Simulation summary

trigonal Al₃IrNiRh in P3m1, neutral Ir vacancy (V_Ir), 36 atoms per supercell, pure elements as reference | HSE06 hybrid DFT (remark: doubtful: it includes the strain energy of another functional's geometry) | defect formation energy: 1.66 eV
monoclinic S₂TeZn₃ in Cc, P incorporated on the S sublattice (P_S) (site 1 of 2), 1 of 12 replaced | HSE06 hybrid DFT (remark: doubtful: the moment doesn't fit the electron count, so bands are partly filled on this k-mesh) | computed widest gap near the Fermi level: 2.241 eV | computed gap between filled and empty levels: 0.000 eV | net spin moment of the cell: 0.500 μB | largest spin moment on one atom: 0.108 μB
K3RbCdP2 in R3m | DFT (PBEsol) (remark: doubtful) | mean electronic relative permittivity: 4.971 | long-wavelength refractive index (mean over directions): 2.230
Li2PbF6 in R3, Ni substituting for Li (site 1 of 2), 1 in 8 | MS1 (remark: doubtful: it includes the strain energy of another functional's geometry) | substitution energy: 2.24 eV
tetragonal IrNb in P4/mmm, Ca incorporated on the Ir sublattice (Ca_Ir), 1 of 16 replaced | mBEEF | density of states within about 0.4 eV of the Fermi level: 0.733 states/eV per atom
orthorhombic Ag₂InSbSe₄ in Aem2 | HSE06 hybrid DFT | energy of formation: -0.33 eV per atom
tetragonal Ba₂OP₂Sr₂ in I4/mmm, (100) slab, 12.1-Å-thick slab | r2SCAN meta-GGA | electron affinity: 2.11 eV
Ag8CuIn5 in P3m1, Pt substituting for Ag (site 2 of 8), 12.5% Pt | r²SCAN+rVV10 | density of states within about 0.4 eV of the Fermi level: 0.330 states/eV per atom
Sr2Mn2O5 in Pbam, Pb substituting for Mn, 1 in 8 | PBEsol0 (remark: not the ground state) | computed widest gap near the Fermi level: 1.904 eV | computed gap between filled and empty levels: 1.904 eV | net spin moment of the cell: 27 μB | largest spin moment on one atom: 3.370 μB
Pu2AsP in P4/mmm | DFT (PBEsol) | density of states within about 0.4 eV of the Fermi level: 2.974 states/eV per atom | spin polarisation near the Fermi level: 95.83 % | highest zone-centre vibration of the computed cell: 224.9 cm⁻¹ | largest spin moment on one atom: 4.599 μB | energy of mixing from PuAs and PuP in the Fm-3m structure: 15.71 meV/atom
fergusonite O₄TaY in C2/c, Al incorporated on the Ta sublattice (Al_Ta), 1 of 4 replaced | r2SCAN meta-GGA | net spin moment of the cell: 2 μB | largest spin moment on one atom: 0.673 μB
monoclinic F₄NaV in P2₁/c, (001) slab, 3.7-Å-thick slab | r2SCAN meta-GGA | electron affinity: 2.96 eV
rhombohedral BiF₆In in R3̄, (112̄0) slab, 11.7-Å-thick slab | DFT (PBEsol) | ionization potential: 8.57 eV
triclinic GaPSSe₃ in P1, neutral P vacancy (V_P), supercell of 36 atoms | DFT (PBEsol) | net spin moment of the cell: 0.998 μB | largest spin moment on one atom: 0.195 μB
Nb2Ru6B in Fm-3m, (111) surface, 18.2 Å film | HSE12 | computed band gap: 0.00 eV
orthorhombic Cu₂S₃Si in Fdd2 | r2SCAN meta-GGA | energy of formation: -0.57 eV per atom
La2ZnPtO6 in P21/c, (010) surface, 11.4 Å film | r2SCAN meta-GGA | ionization potential: 5.40 eV
tetragonal KLiTe in P4/nmm | HSE06 hybrid DFT | volume: 30.0 Å³ per atom [observed: volume = 30.12 Å³/atom (diffraction)]
BaPbOsO6 in P312, neutral Xe interstitial, 27-atom cell | HSE06 hybrid DFT | largest shift of a host atom: 0.894 Å
orthorhombic In₂O₅Ti in Cmcm, neutral Ti self-interstitial (Tiᵢ), 32 atoms per supercell, pure elements as reference | DFT-LDA (remark: doubtful: it includes the strain energy of another functional's geometry) | defect formation energy: -0.83 eV
monoclinic BiSbSnZn in Cc | r2SCAN meta-GGA | energy of formation: -0.03 eV per atom
Co₂SiTi, (110)-oriented slab, thickness ≈ 8 Å, Ni substituted for the outermost Co | HSEsol (remark: doubtful) | largest spin moment on one atom: 1.489 μB
NiTeO4 in P21/c, S substituting for O (next to 2 Ni and 1 Te), 1 in 24 | TM | net spin moment of the cell: 0.001 μB | largest spin moment on one atom: 1.614 μB
orthorhombic GeTe₂Y₃ in Immm, (100) slab, 6.3-Å-thick slab | r²SCAN+SOC | work function: 3.33 eV
tetragonal Cs₂SnTe₄Zn in I4̄2m | PET-OMat-S (machine-learned potential) | volume: 40.6 Å³ per atom
YCu4P2 in P42/mnm, neutral Y vacancy, 28-atom cell | DFT (PBEsol) | density of states within about 0.4 eV of the Fermi level: 0.253 states/eV per atom
hexagonal FeGeMn in P6̄2m, neutral Ge vacancy (V_Ge) (next to 6 Fe and 3 Mn), supercell of 27 atoms | AM05 | density of states within about 0.4 eV of the Fermi level: 0.898 states/eV per atom | spin polarisation near the Fermi level: -17.33 % | net spin moment of the cell: 42.92 μB | largest spin moment on one atom: 2.873 μB
gamma-AlTi in P4/mmm, Fe incorporated on the Al sublattice (Fe_Al), 1 of 16 replaced | vdW-DF-cx | density of states within about 0.4 eV of the Fermi level: 0.876 states/eV per atom
monoclinic F₃InMn in C2/m, (100) slab, 21.6-Å-thick slab | LDA+U (remark: not the ground state) | net moment: 1.00 μB per atom
Fr2Se, (110) film, about 15 Å thick, with Rb for the outermost Fr | DFT (PBEsol) | ionization potential: 3.40 eV
tetragonal AsSc₄Te₃ in I4/mmm, (100) slab, 5.7-Å-thick slab | HSE06 hybrid DFT | work function: 3.43 eV
Ba3MnSb2O6 in P-3m1 | DFT (PBEsol) | elastic constant C13: 27.57 GPa | elastic constant C33: 175.2 GPa | elastic constant C44: 37.20 GPa | largest spin moment on one atom: 3.824 μB | Poisson's ratio (Hill average): 0.246 | longitudinal speed of sound in a polycrystal: 4.522 km/s